First-principles data

At the PBEsol level, FrK2H3 (P-3m1) shows a static ε_r of 10.

At the r²SCAN level, H4PbNCl3 (R3) (at p = 4 GPa) shows a static ε_r of 10.

According to r²SCAN, ordered SnSe0.75Te0.25 (R-3m) (-0.75% isotropic strain within the (0001) plane) has an elastic strain energy of 0.783 meV atom⁻¹ and a ⟨σ_∥⟩ (tension positive) of -0.555 GPa.

At the PBEsol level, CdZn3Hg2S5Se (Cm) shows a volume of 22 Å³ per atom.

At the PBEsol+DMFT level, Ti4C (Pm-3m) shows a maximum PM-phase persistent d-shell moment of 0.664 μ_B, a maximum equal-time d-shell moment of 1.769 μ_B and a m*/m_band of 1.421.

At the G0W0+BSE level, Zr3SnO8 (P-43m) shows a ground-state direct-exciton binding energy of 0.694 eV, an energy of the first bright exciton of 5.058 eV and a n(589 nm) with excitonic effects of 2.292.

At the LDA level, 2H-WTe2 (P6_3/mmc) (uniaxially strained by -0.8% along [0001]) shows a calculated energy gap of 0.7 eV. Experimentally, WTe2 (1T', 6-layer polytype) has a band gap of 0.06 eV (quantum spin Hall monolayer on bilayer graphene/6H-SiC, scanning tunneling spectroscopy).

According to HSE06+D3(BJ), HfSnPt2Se8 (P2/m) (uniaxially strained by +2.4% along [100]) has a calculated energy gap of 0.4 eV.

At the HSE06 level, CdScSe2 (R-3m) shows a c13 of 24.70 GPa, a c33 of 83.14 GPa, a c44 of 16.43 GPa, an isotropic Poisson ratio (VRH) of 0.285, a polycrystalline longitudinal elastic wave velocity v_l of 3.689 km s⁻¹ and an aggregate shear-wave velocity V_S of 2.022 km s⁻¹.

At the RPA@r2SCAN level, Hf2Cr3Mn (R-3m) shows an enthalpy of formation of -0.2 eV/atom.

At the MS-PBEl level, ZrCdGa2 (P4/mmm) shows an enthalpy of formation of -0.4 eV/atom.

At the PBEsol level, MgHf3ZrZn (I4/mmm) shows an enthalpy of formation of -0.1 eV/atom.

At the HSE06 level, RbAgPbF6 (P312) shows a calculated energy gap of 3.4 eV.

At the HSE06 level, NbMo5 (Cmmm) (on the lattice of VMo5) shows a calculated energy gap of 0.0 eV.

At the MS2 level, CaCu2AlS4 (I-42m) (using the CaAg2AlS4 cell parameters) (remark: doubtful: the average over energy may be far from the value at the Fermi level itself, and can even change the other way) shows an electronic density of states near the Fermi level (within about 0.2 eV) of 0.362 states/eV per atom.

According to MVS, LiBaSb (P6_3/mmc) has a calculated energy gap of 1.3 eV.

According to QSGW, LiScAlBiO6 (R3) has a calculated energy gap of 4.0 eV.

According to LDA, Hf2PtNiGe2 (R3m) has an enthalpy of formation of -0.9 eV/atom.

According to PBEsol, InGa3P2Bi2 (Amm2) has an enthalpy of formation of 0.0 eV/atom.

At the HSE06 level, Mg2NH (R-3m) shows a calculated E_g^dir of 3.210 eV.

According to PBEsol, CoPS (Pmn2_1) (uniaxially strained by -2% along [100]) has an elastic strain energy of 4.043 meV atom⁻¹ and a uniaxial stress σ (positive in tension) of -4.941 GPa.

According to PBEsol, SrZn2P2 (I4/mmm) has a calculated energy gap of 0.0 eV. Measurements on SrZn2P2 (P-3m1) find a band gap of 1.7 eV (powder, diffuse reflectance).

According to mTASK, CaPbN2 (I-42d) has an electron effective mass m* of 0.45 m_0.

At the r2SCAN+rVV10 level, MnGa4 (Im-3m) (+2% biaxial strain in the (001) plane) shows a volume of 18 Å³ per atom.